Relaxed structures from a DFT study of Ag on La's site in La2O3 (Ia-3)

They can include metastable forms and reference structures, such as a clean host or a free molecule. Learned potentials proposed many of the starting structures, and made any amorphous part.

A periodic cell (AgLa63O96, charge -3, atomic moments summing to 0.5 μB), relaxed in r2SCAN:
160
Lattice="-11.3787 -11.3787 0 -11.3787 0 -11.3787 0 -11.3787 -11.3787" pbc="T T T"
La -22.689 -22.711 -22.701
O -12.985 -12.832 -21.593
O -15.901 -15.472 -21.3
O -18.543 -18.183 -21.169
Ag -20.33 -22.048 -20.538
La -14.553 -17.072 -19.921
La -13.89 -11.373 -19.916
La -17.057 -14.226 -19.584
La -11.325 -8.566 -19.616
O -18.529 -15.892 -18.659
O -15.609 -12.537 -18.655
O -15.852 -18.593 -18.556
O -12.552 -12.969 -18.527
O -10.006 -10.144 -18.473
O -17.982 -20.923 -18.335
O -21.14 -18.508 -18.23
O -15.488 -15.593 -18.23
O -12.993 -9.921 -18.223
La -14.238 -19.582 -17.085
La -22.735 -17.081 -17.074
La -17.082 -17.096 -17.096
La -19.9 -14.554 -17.065
La -14.222 -13.892 -17.071
La -17.055 -11.371 -17.069
La -11.365 -11.376 -17.074
La -8.499 -8.903 -17.123
O -15.423 -21.276 -15.861
O -18.651 -18.52 -15.891
O -12.967 -15.608 -15.922
O -9.804 -12.861 -15.894
O -15.483 -9.913 -15.925
O -12.558 -18.643 -15.62
O -18.209 -15.48 -15.617
O -15.918 -12.96 -15.619
O -12.519 -7.277 -15.601
O -15.609 -18.212 -15.505
O -21.277 -15.899 -15.481
O -9.929 -15.926 -15.461
O -12.853 -12.558 -15.473
O -10.216 -9.819 -15.55
O -7.144 -10.233 -15.441
La -17.065 -19.918 -14.572
La -11.383 -14.223 -14.558
La -19.567 -17.068 -14.227
La -13.908 -17.059 -14.233
La -14.544 -11.379 -14.222
La -8.857 -11.385 -14.243
La -3.154 -11.378 -14.218
La -13.876 -5.687 -14.229
La -11.386 -19.908 -13.908
La -17.07 -14.218 -13.887
La -5.674 -14.223 -13.913
La -11.355 -8.537 -13.897
O -12.842 -21.57 -12.958
O -9.937 -18.212 -12.981
O -15.612 -15.922 -12.953
O -18.517 -12.527 -13.01
O -7.142 -12.547 -12.964
O -12.812 -10.223 -12.969
O -9.899 -6.853 -12.963
O -12.565 -15.467 -12.853
O -21.586 -12.922 -12.871
O -15.844 -9.793 -12.871
O -10.215 -12.979 -12.837
O -4.542 -9.801 -12.838
O -6.827 -7.276 -12.837
O -12.518 -4.104 -12.846
O -12.982 -18.512 -12.552
O -18.652 -15.616 -12.561
O -15.429 -12.867 -12.588
O -7.267 -15.599 -12.534
O -4.109 -12.844 -12.524
O -9.774 -9.924 -12.523
O -12.955 -7.153 -12.543
La -11.376 -17.05 -11.394
La -14.236 -14.556 -11.366
La -8.52 -13.894 -11.387
La -11.369 -11.383 -11.389
La -5.684 -11.379 -11.386
La -14.224 -8.871 -11.379
La -2.849 -8.858 -11.385
La -8.518 -8.202 -11.389
La -17.069 -5.706 -11.383
La -11.364 -5.688 -11.38
La -5.696 -5.658 -11.354
La -14.204 -3.166 -11.379
La -8.572 -19.613 -11.345
La -19.882 -13.862 -11.326
La -17.055 -11.426 -11.334
O -18.365 -9.722 -10.552
O -9.793 -15.569 -10.234
O -12.949 -12.845 -10.223
O -7.277 -9.918 -10.222
O -4.115 -7.163 -10.217
O -15.468 -7.146 -10.239
O -9.771 -4.272 -10.227
O -17.992 -13.232 -10.112
O -10.277 -18.537 -9.912
O -15.849 -15.545 -9.893
O -6.843 -12.963 -9.913
O -12.506 -9.793 -9.926
O -1.23 -9.771 -9.909
O -10.213 -7.294 -9.922
O -9.993 -1.321 -9.872
O -12.826 -15.901 -9.789
O -9.905 -12.529 -9.794
O -15.545 -10.236 -9.78
O -4.246 -10.227 -9.794
O -7.153 -6.861 -9.793
O -12.835 -4.54 -9.821
La -11.371 -14.223 -8.868
La -17.103 -8.582 -8.885
La -5.681 -8.533 -8.87
La -11.365 -2.845 -8.861
La -8.87 -17.065 -8.552
La -13.876 -11.378 -8.535
La -8.196 -11.38 -8.537
La -8.861 -5.69 -8.532
La -3.163 -5.69 -8.528
La -11.374 -8.532 -8.207
La -5.719 -2.798 -8.181
O -15.547 -12.527 -7.286
O -9.905 -10.223 -7.288
O -12.821 -6.841 -7.288
O -1.446 -6.837 -7.254
O -7.152 -4.582 -7.282
O -10.213 -15.469 -7.15
O -12.508 -12.964 -7.15
O -6.845 -9.794 -7.162
O -4.525 -7.288 -7.151
O -10.222 -4.133 -7.156
O -7.27 -12.838 -6.851
O -12.947 -9.908 -6.851
O -9.792 -7.164 -6.847
O -4.079 -4.241 -6.826
O -7.022 -1.674 -6.535
La -14.216 -13.89 -5.688
La -17.073 -11.36 -5.739
La -11.368 -11.378 -5.689
La -8.525 -8.861 -5.69
La -2.824 -8.204 -5.699
La -11.368 -5.688 -5.688
La -5.681 -5.686 -5.689
La -8.511 -3.172 -5.689
O -9.779 -12.838 -4.546
O -7.267 -7.164 -4.539
O -1.565 -4.224 -4.527
O -10.223 -9.777 -4.261
O -6.836 -4.148 -4.202
O -4.463 -1.595 -4.197
O -12.809 -12.531 -4.102
O -7.142 -10.211 -4.123
O -4.215 -6.857 -4.094
La -11.354 -14.21 -3.162
La -5.683 -8.541 -3.151
La -8.854 -11.37 -2.837
La -8.195 -5.703 -2.839
O -4.21 -4.524 -1.597
O -6.833 -7.239 -1.487
O -9.802 -9.879 -1.255

A periodic cell (AgLa63O96, charge -1, atomic moments summing to 0.9 μB), relaxed in r2SCAN:
160
Lattice="-11.3787 -11.3787 0 -11.3787 0 -11.3787 0 -11.3787 -11.3787" pbc="T T T"
O -12.974 -12.827 -21.594
O -15.899 -15.46 -21.295
O -18.534 -18.163 -21.173
La -14.545 -17.058 -19.914
La -13.89 -11.375 -19.903
La -17.062 -14.217 -19.574
La -11.306 -8.6 -19.589
O -18.534 -15.899 -18.652
O -9.811 -10.401 -18.688
O -15.604 -12.523 -18.64
O -15.842 -18.577 -18.546
O -12.559 -12.987 -18.529
O -17.951 -20.894 -18.321
O -21.146 -18.583 -18.247
O -15.492 -15.585 -18.22
O -12.905 -9.934 -18.226
La -14.23 -19.571 -17.077
La -17.079 -17.089 -17.084
La -11.378 -17.061 -17.06
La -19.903 -14.557 -17.068
La -17.062 -11.371 -17.054
La -11.323 -11.432 -17.086
La -8.466 -8.927 -17.116
La -11.354 -5.725 -17.074
La -14.231 -13.892 -17.048
O -15.444 -21.273 -15.871
O -18.668 -18.536 -15.891
O -12.966 -15.604 -15.897
O -9.79 -12.868 -15.868
O -15.469 -9.919 -15.907
O -12.546 -18.64 -15.604
O -18.222 -15.478 -15.6
O -15.919 -12.956 -15.591
O -10.215 -9.826 -15.618
O -12.531 -7.287 -15.615
O -15.613 -18.216 -15.486
O -21.284 -15.916 -15.488
O -9.918 -15.904 -15.48
O -12.833 -12.55 -15.475
O -7.138 -10.242 -15.451
La -17.072 -19.912 -14.555
La -11.38 -14.225 -14.532
La -19.569 -17.069 -14.222
La -13.905 -17.062 -14.216
La -14.55 -11.387 -14.202
La -8.85 -11.38 -14.219
La -3.169 -11.368 -14.219
La -13.88 -5.69 -14.233
La -11.377 -19.892 -13.896
La -17.072 -14.211 -13.872
La -5.674 -14.209 -13.903
La -11.363 -8.547 -13.906
O -12.847 -21.568 -12.959
O -9.928 -18.194 -12.981
O -12.823 -10.226 -12.959
O -9.907 -6.852 -12.963
O -15.612 -15.909 -12.946
O -18.539 -12.539 -12.93
O -7.144 -12.54 -12.949
O -12.545 -15.485 -12.83
O -10.211 -12.97 -12.822
O -21.611 -12.945 -12.844
O -15.883 -9.804 -12.84
O -4.533 -9.783 -12.826
O -6.837 -7.261 -12.826
O -12.524 -4.107 -12.849
O -12.949 -7.154 -12.552
O -12.974 -18.524 -12.534
O -18.659 -15.587 -12.517
O -7.262 -15.587 -12.541
O -15.476 -12.853 -12.528
O -4.104 -12.833 -12.529
O -9.781 -9.91 -12.535
La -11.378 -22.718 -11.375
La -8.509 -19.574 -11.389
La -11.385 -17.075 -11.368
La -14.222 -14.545 -11.37
La -19.938 -13.862 -11.359
La -8.521 -13.895 -11.37
La -11.36 -11.376 -11.372
La -5.687 -11.372 -11.377
La -14.216 -8.863 -11.375
La -2.852 -8.851 -11.368
La -8.526 -8.196 -11.376
La -17.051 -5.681 -11.38
La -11.374 -5.691 -11.381
La -5.701 -5.666 -11.356
La -14.214 -3.165 -11.382
La -17.098 -11.353 -11.304
O -18.431 -9.705 -10.487
O -9.801 -15.602 -10.225
O -12.94 -12.844 -10.218
O -7.274 -9.909 -10.211
O -15.457 -7.135 -10.237
O -4.109 -7.133 -10.208
O -9.798 -4.217 -10.211
O -10.232 -18.654 -9.908
O -15.923 -15.447 -9.898
O -6.841 -12.955 -9.907
O -12.511 -9.788 -9.914
O -1.167 -9.778 -9.908
O -10.212 -7.267 -9.912
O -12.845 -15.902 -9.777
O -18.352 -12.966 -9.809
O -9.903 -12.537 -9.78
O -15.556 -10.231 -9.776
O -4.226 -10.214 -9.781
O -7.154 -6.844 -9.777
O -12.826 -4.514 -9.808
O -9.977 -1.128 -9.828
La -11.365 -14.225 -8.857
La -17.085 -8.554 -8.88
La -5.687 -8.53 -8.859
La -11.382 -2.836 -8.855
La -8.864 -17.069 -8.543
La -13.868 -11.378 -8.532
La -8.194 -11.378 -8.525
La -8.866 -5.679 -8.524
La -3.167 -5.688 -8.519
Ag -8.468 -0.535 -8.379
La -11.367 -8.528 -8.195
La -5.707 -2.812 -8.168
O -15.571 -12.548 -7.281
O -9.903 -10.217 -7.267
O -1.432 -6.883 -7.295
O -12.816 -6.836 -7.279
O -7.152 -4.524 -7.264
O -4.514 -7.279 -7.15
O -10.219 -15.5 -7.145
O -12.512 -12.966 -7.14
O -6.84 -9.787 -7.146
O -10.225 -4.103 -7.149
O -7.269 -12.836 -6.838
O -12.949 -9.909 -6.843
O -9.782 -7.147 -6.837
O -4.099 -4.228 -6.833
O -7.24 -1.454 -6.733
La -14.212 -13.891 -5.68
La -11.369 -11.372 -5.682
La -17.046 -11.326 -5.737
La -8.523 -8.858 -5.682
La -2.823 -8.226 -5.702
La -5.678 -5.693 -5.683
La -8.533 -3.166 -5.68
O -9.779 -12.839 -4.525
O -7.261 -7.152 -4.532
O -1.56 -4.239 -4.545
O -10.213 -9.784 -4.225
O -6.835 -4.104 -4.227
O -4.499 -1.577 -4.221
O -12.826 -12.535 -4.097
O -7.146 -10.214 -4.093
O -4.208 -6.86 -4.108
La -11.367 -14.224 -3.18
La -5.675 -8.534 -3.158
La -8.857 -11.368 -2.831
La -8.193 -5.678 -2.846
O -4.208 -4.517 -1.601
O -6.829 -7.224 -1.492
O -9.806 -9.898 -1.18

A periodic cell (AgLa63O96, charge +1, atomic moments summing to 0.9 μB), relaxed in r2SCAN:
160
Lattice="-11.3787 -11.3787 0 -11.3787 0 -11.3787 0 -11.3787 -11.3787" pbc="T T T"
O -12.896 -12.827 -21.588
O -15.895 -15.497 -21.294
O -18.542 -18.257 -21.177
La -14.555 -17.081 -19.915
La -13.896 -11.381 -19.917
La -17.075 -14.235 -19.592
La -11.376 -8.537 -19.619
O -18.405 -21.478 -18.815
O -9.798 -10.367 -18.849
O -18.541 -15.915 -18.66
O -15.605 -12.551 -18.66
O -15.992 -18.743 -18.525
O -12.557 -12.989 -18.537
O -21.17 -18.591 -18.26
O -15.491 -15.639 -18.234
O -12.901 -9.932 -18.245
La -14.237 -19.606 -17.062
La -17.09 -17.083 -17.072
La -11.403 -17.082 -17.063
La -19.915 -14.556 -17.071
La -14.239 -13.913 -17.072
La -11.357 -11.451 -17.106
La -8.519 -8.936 -17.146
La -11.368 -5.709 -17.072
O -18.685 -18.573 -15.959
O -15.477 -21.295 -15.89
O -12.985 -15.611 -15.903
O -9.819 -12.864 -15.902
O -15.476 -9.925 -15.914
O -10.201 -9.795 -15.712
O -12.569 -18.661 -15.602
O -18.234 -15.497 -15.601
O -15.912 -12.971 -15.601
O -7.158 -10.211 -15.567
O -12.536 -7.28 -15.618
O -15.633 -18.235 -15.488
O -21.292 -15.916 -15.487
O -12.834 -12.524 -15.523
O -9.948 -15.942 -15.447
La -17.084 -19.927 -14.567
La -11.393 -14.234 -14.549
La -8.851 -11.395 -14.258
La -19.586 -17.073 -14.228
La -13.93 -17.067 -14.224
La -14.546 -11.382 -14.24
La -3.167 -11.382 -14.214
La -13.884 -5.69 -14.226
La -11.404 -19.91 -13.905
La -17.086 -14.221 -13.889
La -5.676 -14.232 -13.902
La -11.366 -8.536 -13.925
O -9.935 -18.23 -12.952
O -15.636 -15.897 -12.964
O -7.148 -12.535 -12.991
O -12.838 -10.211 -12.985
O -9.919 -6.845 -12.971
O -12.83 -21.6 -12.929
O -10.214 -12.962 -12.858
O -18.518 -12.532 -12.88
O -6.861 -7.259 -12.855
O -12.568 -15.476 -12.839
O -15.918 -9.811 -12.821
O -4.542 -9.795 -12.844
O -12.533 -4.101 -12.831
O -21.57 -12.964 -12.745
O -9.784 -9.918 -12.594
O -12.985 -18.525 -12.546
O -18.687 -15.556 -12.503
O -7.26 -15.611 -12.528
O -15.492 -12.836 -12.529
O -4.096 -12.844 -12.522
O -12.942 -7.15 -12.542
La -8.596 -19.533 -11.409
La -11.416 -17.048 -11.384
La -14.242 -14.548 -11.367
La -8.53 -13.896 -11.393
La -17.008 -11.382 -11.363
La -11.366 -11.38 -11.398
La -5.695 -11.382 -11.382
La -14.2 -8.857 -11.385
La -2.874 -8.847 -11.38
La -8.54 -8.209 -11.388
La -17.061 -5.692 -11.385
La -11.365 -5.675 -11.38
La -5.722 -5.67 -11.368
La -14.207 -3.166 -11.37
La -11.361 -22.689 -11.35
La -19.893 -13.816 -11.309
O -18.708 -9.88 -10.335
O -9.802 -15.607 -10.229
O -12.955 -12.838 -10.231
O -7.284 -9.919 -10.226
O -15.501 -7.177 -10.208
O -4.125 -7.126 -10.218
O -9.785 -4.159 -10.201
O -10.257 -18.635 -9.929
O -15.985 -15.412 -9.921
O -6.849 -12.972 -9.922
O -12.527 -9.793 -9.928
O -1.183 -9.769 -9.918
O -10.227 -7.265 -9.924
O -12.869 -15.896 -9.792
O -9.914 -12.539 -9.81
O -15.598 -10.205 -9.793
O -4.231 -10.219 -9.791
O -7.172 -6.859 -9.802
O -12.831 -4.521 -9.764
O -18.387 -12.606 -9.661
O -9.787 -0.985 -9.628
La -11.374 -14.221 -8.87
La -17.078 -8.556 -8.884
La -5.702 -8.533 -8.865
La -11.358 -2.841 -8.829
Ag -19.724 -11.319 -8.586
La -8.868 -17.067 -8.544
La -13.869 -11.382 -8.532
La -8.207 -11.384 -8.541
La -8.876 -5.699 -8.527
La -3.198 -5.676 -8.53
La -11.379 -8.54 -8.202
La -5.73 -2.805 -8.118
O -15.559 -12.546 -7.279
O -9.914 -10.228 -7.272
O -12.87 -6.868 -7.273
O -1.46 -6.857 -7.303
O -7.169 -4.573 -7.277
O -10.216 -15.504 -7.158
O -6.848 -9.8 -7.153
O -4.519 -7.28 -7.155
O -10.261 -4.129 -7.152
O -12.513 -12.965 -7.15
O -7.276 -12.851 -6.853
O -12.952 -9.924 -6.839
O -9.807 -7.164 -6.842
O -4.126 -4.213 -6.844
O -7.057 -1.697 -6.501
La -14.197 -13.902 -5.683
La -11.365 -11.385 -5.68
La -5.694 -11.388 -5.698
La -8.535 -8.871 -5.689
La -2.833 -8.218 -5.702
La -5.692 -5.706 -5.683
La -8.539 -3.217 -5.66
La -5.674 -0.059 -5.716
O -9.773 -12.847 -4.486
O -7.268 -7.176 -4.524
O -1.556 -4.232 -4.527
O -10.214 -9.801 -4.215
O -6.844 -4.165 -4.188
O -4.489 -1.586 -4.216
O -12.816 -12.547 -4.086
O -7.149 -10.239 -4.095
O -4.212 -6.867 -4.106
La -5.687 -8.541 -3.177
La -11.36 -14.227 -3.15
La -8.851 -11.366 -2.825
La -8.199 -5.697 -2.844
O -4.21 -4.534 -1.574
O -6.86 -7.285 -1.461
O -9.81 -9.893 -1.175

A periodic cell (AgLa63O96, charge +3, atomic moments summing to 0.8 μB), relaxed in r2SCAN with forces of up to 0.12 eV/Å left:
160
Lattice="-11.3787 -11.3787 0 -11.3787 0 -11.3787 0 -11.3787 -11.3787" pbc="T T T"
O -12.868 -12.835 -21.573
O -15.894 -15.495 -21.295
O -18.521 -18.27 -21.178
O -10.308 -11.732 -20.413
La -14.552 -17.08 -19.907
La -13.896 -11.376 -19.91
La -11.459 -8.462 -19.672
La -17.074 -14.229 -19.595
O -10.167 -10.936 -19.335
O -15.6 -12.548 -18.659
O -18.349 -21.236 -18.589
O -18.531 -15.928 -18.65
O -15.933 -18.695 -18.519
O -12.588 -13.004 -18.492
O -21.193 -18.677 -18.275
O -12.863 -9.921 -18.252
O -15.49 -15.631 -18.225
La -14.204 -19.587 -17.061
La -17.058 -17.064 -17.069
La -19.909 -14.555 -17.07
La -14.261 -13.936 -17.052
La -11.365 -5.703 -17.057
La -11.449 -11.477 -16.995
La -8.47 -8.829 -17.008
O -15.48 -21.302 -15.908
O -18.685 -18.562 -15.927
O -12.948 -15.611 -15.897
O -9.79 -12.841 -15.915
O -15.457 -9.917 -15.918
O -10.198 -9.796 -15.728
O -12.528 -18.652 -15.599
O -18.224 -15.499 -15.602
O -15.901 -12.958 -15.597
O -12.537 -7.279 -15.616
O -15.61 -18.234 -15.476
O -21.29 -15.921 -15.481
O -9.878 -15.892 -15.501
O -12.824 -12.542 -15.482
O -7.127 -10.203 -15.507
La -17.046 -19.908 -14.526
La -11.356 -14.256 -14.534
La -19.587 -17.067 -14.225
La -13.893 -17.066 -14.22
La -14.543 -11.366 -14.227
La -8.84 -11.387 -14.218
La -3.165 -11.387 -14.214
La -13.884 -5.686 -14.224
La -11.359 -19.877 -13.908
La -17.04 -14.222 -13.92
La -5.68 -14.228 -13.886
La -11.364 -8.526 -13.908
O -12.826 -21.589 -12.956
O -15.607 -15.896 -12.967
O -7.14 -12.533 -12.974
O -12.825 -10.203 -12.986
O -9.913 -6.828 -12.962
O -9.88 -18.242 -12.941
O -10.196 -12.959 -12.854
O -18.507 -12.552 -12.943
O -12.524 -15.481 -12.841
O -15.905 -9.803 -12.836
O -4.527 -9.796 -12.849
O -6.847 -7.253 -12.844
O -12.534 -4.097 -12.831
O -21.576 -12.963 -12.716
O -9.78 -9.905 -12.584
O -12.951 -18.523 -12.544
O -18.68 -15.573 -12.523
O -7.251 -15.61 -12.545
O -15.48 -12.829 -12.532
O -4.078 -12.838 -12.525
O -12.927 -7.145 -12.54
La -11.452 -22.66 -11.448
La -8.537 -19.602 -11.364
La -17.055 -17.069 -11.376
La -11.366 -17.054 -11.388
La -14.199 -14.543 -11.382
La -19.847 -13.933 -11.442
La -8.521 -13.9 -11.375
La -17.006 -11.364 -11.424
La -11.357 -11.382 -11.385
La -5.691 -11.376 -11.367
La -14.18 -8.858 -11.381
La -2.888 -8.82 -11.389
La -8.534 -8.198 -11.378
La -17.058 -5.692 -11.388
La -11.374 -5.675 -11.387
La -14.221 -3.172 -11.377
O -9.771 -15.617 -10.207
O -12.94 -12.842 -10.221
O -7.278 -9.905 -10.219
O -15.478 -7.169 -10.212
O -4.116 -7.126 -10.217
O -9.819 -4.074 -10.17
O -18.64 -10.028 -10.079
O -1.216 -9.747 -9.952
O -10.223 -18.656 -9.936
O -15.933 -15.436 -9.926
O -6.841 -12.962 -9.919
O -18.366 -12.892 -9.854
O -12.512 -9.789 -9.924
O -10.207 -7.218 -9.919
O -12.84 -15.904 -9.799
O -9.905 -12.543 -9.804
O -15.587 -10.227 -9.808
O -4.227 -10.212 -9.783
O -7.155 -6.825 -9.796
O -12.835 -4.523 -9.748
La -11.356 -14.228 -8.86
La -17.018 -8.51 -8.881
La -5.7 -8.53 -8.851
La -11.46 -2.911 -8.772
La -8.849 -17.082 -8.538
Ag -18.665 -11.375 -8.531
La -13.858 -11.376 -8.534
La -8.204 -11.38 -8.534
La -8.851 -5.67 -8.53
La -3.174 -5.678 -8.536
La -11.361 -8.529 -8.206
La -5.642 -2.865 -8.187
O -15.584 -12.533 -7.261
O -9.907 -10.215 -7.264
O -1.455 -6.85 -7.316
O -12.838 -6.849 -7.263
O -7.144 -4.482 -7.267
O -4.518 -7.261 -7.151
O -10.205 -15.536 -7.147
O -12.514 -12.968 -7.144
O -6.843 -9.795 -7.149
O -10.226 -4.101 -7.13
O -7.258 -1.346 -6.985
O -9.77 -7.14 -6.862
O -4.101 -4.208 -6.857
O -7.272 -12.851 -6.849
O -12.943 -9.912 -6.843
La -14.182 -13.899 -5.683
La -11.364 -11.374 -5.683
La -5.688 -11.379 -5.703
La -8.522 -8.858 -5.693
La -2.846 -8.205 -5.692
La -11.364 -5.706 -5.672
La -5.681 -5.684 -5.681
La -8.536 -3.151 -5.704
La -17.001 -11.389 -5.647
O -9.781 -12.848 -4.485
O -7.254 -7.143 -4.524
O -1.546 -4.232 -4.53
O -10.201 -9.795 -4.214
O -6.847 -4.068 -4.245
O -4.526 -1.571 -4.231
O -12.827 -12.547 -4.08
O -7.142 -10.223 -4.095
O -4.21 -6.846 -4.114
La -11.367 -14.224 -3.161
La -5.684 -8.525 -3.183
La -8.845 -11.365 -2.85
La -8.186 -5.689 -2.844
O -4.208 -4.53 -1.575
O -6.846 -7.309 -1.444
O -9.792 -9.916 -1.148

A periodic cell (AgLa63O96, charge -2), relaxed in r2SCAN:
160
Lattice="-11.3787 -11.3787 0 -11.3787 0 -11.3787 0 -11.3787 -11.3787" pbc="T T T"
La -22.727 -22.738 -22.736
O -12.972 -12.836 -21.604
O -15.902 -15.463 -21.299
O -18.532 -18.173 -21.172
La -14.552 -17.068 -19.921
La -13.893 -11.376 -19.912
La -17.06 -14.218 -19.582
La -11.346 -8.549 -19.578
O -18.53 -15.889 -18.656
O -15.609 -12.527 -18.652
O -15.848 -18.587 -18.555
O -9.988 -10.137 -18.563
O -12.554 -12.975 -18.543
O -17.973 -20.893 -18.323
O -21.146 -18.501 -18.23
O -15.489 -15.588 -18.231
O -12.987 -9.922 -18.225
La -14.241 -19.574 -17.083
La -22.737 -17.071 -17.067
La -17.08 -17.094 -17.095
La -19.901 -14.546 -17.069
La -14.223 -13.887 -17.068
La -11.335 -11.385 -17.104
La -8.509 -8.901 -17.129
O -15.45 -21.276 -15.88
O -18.657 -18.519 -15.885
O -12.973 -15.61 -15.906
O -9.794 -12.863 -15.887
O -15.488 -9.907 -15.92
O -12.556 -18.655 -15.603
O -18.215 -15.475 -15.616
O -15.915 -12.955 -15.616
O -10.218 -9.824 -15.571
O -12.526 -7.273 -15.601
O -15.616 -18.218 -15.493
O -21.283 -15.894 -15.48
O -9.925 -15.917 -15.481
O -12.84 -12.555 -15.483
O -7.147 -10.241 -15.453
La -17.08 -19.918 -14.563
La -11.382 -14.223 -14.552
La -19.568 -17.063 -14.224
La -13.906 -17.069 -14.22
La -14.539 -11.376 -14.228
La -8.856 -11.38 -14.23
La -3.174 -11.369 -14.223
La -13.881 -5.685 -14.227
La -11.38 -19.905 -13.893
La -17.067 -14.209 -13.889
La -5.678 -14.211 -13.906
La -11.364 -8.544 -13.898
O -12.843 -21.584 -12.959
O -9.928 -18.204 -12.99
O -18.532 -12.526 -13.005
O -7.143 -12.542 -12.954
O -12.817 -10.225 -12.96
O -9.903 -6.853 -12.963
O -15.609 -15.914 -12.949
O -21.597 -12.94 -12.854
O -15.851 -9.782 -12.87
O -12.55 -15.483 -12.841
O -10.219 -12.973 -12.833
O -4.536 -9.791 -12.834
O -6.834 -7.27 -12.829
O -12.524 -4.099 -12.85
O -15.431 -12.857 -12.584
O -12.971 -18.529 -12.535
O -18.654 -15.602 -12.549
O -7.266 -15.589 -12.54
O -4.106 -12.837 -12.531
O -9.776 -9.915 -12.525
O -12.95 -7.144 -12.544
La -8.509 -19.584 -11.385
La -11.377 -17.067 -11.381
La -14.227 -14.55 -11.37
La -8.524 -13.89 -11.382
La -11.363 -11.376 -11.38
La -5.687 -11.375 -11.384
La -14.218 -8.86 -11.381
La -2.848 -8.866 -11.375
La -8.523 -8.199 -11.38
La -17.056 -5.687 -11.379
La -11.366 -5.682 -11.384
La -5.696 -5.662 -11.358
La -14.212 -3.167 -11.382
La -19.877 -13.866 -11.344
La -17.077 -11.387 -11.336
O -18.422 -9.72 -10.515
O -9.796 -15.592 -10.234
O -12.945 -12.845 -10.221
O -7.272 -9.914 -10.219
O -4.11 -7.158 -10.215
O -15.466 -7.139 -10.243
O -9.775 -4.238 -10.215
O -18 -13.213 -10.115
O -10.222 -18.629 -9.917
O -15.857 -15.527 -9.89
O -6.843 -12.957 -9.914
O -12.509 -9.791 -9.919
O -1.171 -9.79 -9.913
O -10.217 -7.277 -9.919
O -12.825 -15.91 -9.784
O -9.903 -12.534 -9.788
O -15.547 -10.234 -9.787
O -4.233 -10.221 -9.791
O -7.151 -6.849 -9.788
O -12.831 -4.53 -9.817
O -9.974 -1.189 -9.832
La -11.369 -14.223 -8.864
La -17.101 -8.581 -8.892
La -5.687 -8.53 -8.867
La -11.368 -2.847 -8.862
La -8.859 -17.058 -8.546
La -13.872 -11.379 -8.537
La -8.194 -11.377 -8.533
La -8.864 -5.694 -8.529
La -3.166 -5.687 -8.524
La -11.369 -8.536 -8.203
La -5.706 -2.81 -8.212
Ag -8.612 -0.799 -8.197
O -15.574 -12.534 -7.287
O -9.906 -10.225 -7.277
O -12.823 -6.848 -7.287
O -1.45 -6.845 -7.251
O -7.157 -4.544 -7.279
O -6.843 -9.79 -7.157
O -4.528 -7.28 -7.153
O -10.215 -15.47 -7.149
O -12.517 -12.966 -7.145
O -10.237 -4.14 -7.149
O -7.269 -12.833 -6.848
O -12.953 -9.909 -6.847
O -9.791 -7.163 -6.84
O -4.094 -4.231 -6.832
O -7.204 -1.511 -6.704
La -14.224 -13.887 -5.689
La -11.373 -11.374 -5.688
La -5.682 -11.368 -5.683
La -17.072 -11.329 -5.743
La -8.523 -8.864 -5.689
La -2.836 -8.204 -5.69
La -11.385 -5.7 -5.683
La -5.685 -5.687 -5.695
La -8.538 -3.182 -5.687
O -9.786 -12.833 -4.539
O -7.272 -7.151 -4.539
O -1.574 -4.221 -4.529
O -10.221 -9.777 -4.237
O -6.834 -4.113 -4.223
O -4.502 -1.579 -4.22
O -12.831 -12.524 -4.104
O -7.148 -10.205 -4.108
O -4.219 -6.843 -4.1
La -11.368 -14.206 -3.174
La -5.677 -8.531 -3.162
La -8.859 -11.371 -2.84
La -8.195 -5.681 -2.847
O -4.212 -4.517 -1.598
O -6.832 -7.225 -1.492
O -9.804 -9.9 -1.181

A periodic cell (AgLa31O48, charge -2), relaxed in r2SCAN with forces of up to 0.13 eV/Å left:
80
Lattice="0 0 -11.3787 0 11.3787 0 11.3787 0 0" pbc="T T T"
La 2.858 3.162 -11.373
La 5.669 5.703 -11.357
La 8.518 8.21 -11.363
La 0.028 0.009 -11.348
La 2.853 8.899 -11.334
La 5.656 11.364 -11.33
O 4.23 1.578 -10.401
O 7.275 4.223 -10.234
O 1.587 7.142 -10.231
O 9.775 9.921 -10.224
O 4.674 9.614 -10.043
O 10.213 1.594 -9.912
O 1.144 4.112 -9.92
O 6.878 7.241 -9.903
O 1.397 10.161 -9.861
O 7.171 1.145 -9.785
O 4.21 4.551 -9.781
O 9.93 6.848 -9.805
La 5.649 2.797 -8.883
La 0.021 8.554 -8.869
La 8.864 -0.001 -8.535
La 2.5 5.694 -8.541
La 8.201 5.69 -8.536
Ag 3.073 11.329 -8.508
La 0.027 2.825 -8.203
La 5.65 8.576 -8.192
O 9.93 4.529 -7.271
O 4.208 6.83 -7.285
O 7.166 10.235 -7.291
O 1.398 1.216 -7.213
O 6.877 4.139 -7.172
O 1.141 7.268 -7.153
O 10.213 9.789 -7.157
O 4.679 1.772 -7.022
O 9.775 1.463 -6.849
O 1.592 4.242 -6.847
O 7.272 7.155 -6.842
O 4.221 9.81 -6.68
La 5.659 0.018 -5.743
La 2.847 2.479 -5.74
La 8.516 3.174 -5.709
La 5.675 5.675 -5.711
La 11.377 5.689 -5.692
La 2.85 8.222 -5.699
La 8.516 8.878 -5.694
La 0.029 11.375 -5.723
O 7.286 1.479 -4.511
O 4.09 4.225 -4.528
O 9.778 7.153 -4.53
O 1.577 9.911 -4.524
O 1.143 1.57 -4.211
O 10.201 4.101 -4.229
O 4.529 7.258 -4.226
O 6.86 9.795 -4.222
O 4.212 1.15 -4.092
O 7.137 4.527 -4.106
O 1.444 6.849 -4.094
O 9.912 10.213 -4.107
La 5.671 2.827 -3.175
La 11.374 8.546 -3.174
La 3.171 5.691 -2.851
La 8.847 5.691 -2.852
La 8.197 0 -2.845
La 2.505 11.377 -2.845
La 11.374 2.834 -2.518
La 5.673 8.549 -2.519
O 9.916 1.163 -1.588
O 1.446 4.533 -1.606
O 7.139 6.849 -1.582
O 4.214 10.227 -1.603
O 6.86 1.586 -1.472
O 4.53 4.128 -1.474
O 10.2 7.276 -1.466
O 1.142 9.808 -1.477
O 1.579 1.471 -1.168
O 9.776 4.231 -1.168
O 4.09 7.153 -1.17
O 7.285 9.899 -1.182
La 8.521 2.5 -0.006
La 0.001 5.688 -0.005
